Simulation summary

Formula  Symmetry  lab value  Theory  Result
A15 V3Ge  -  -  WC  electronic DOS in a window of about ±0.2 eV centered on the Fermi energy 1.562 states/eV per atom
ZnAg2SiO4  I-42m  ZnAg2SiO4 (Pc): volume 12.98 Å³/atom (diffraction)  BLYP  mean atomic volume 14 Å³/atom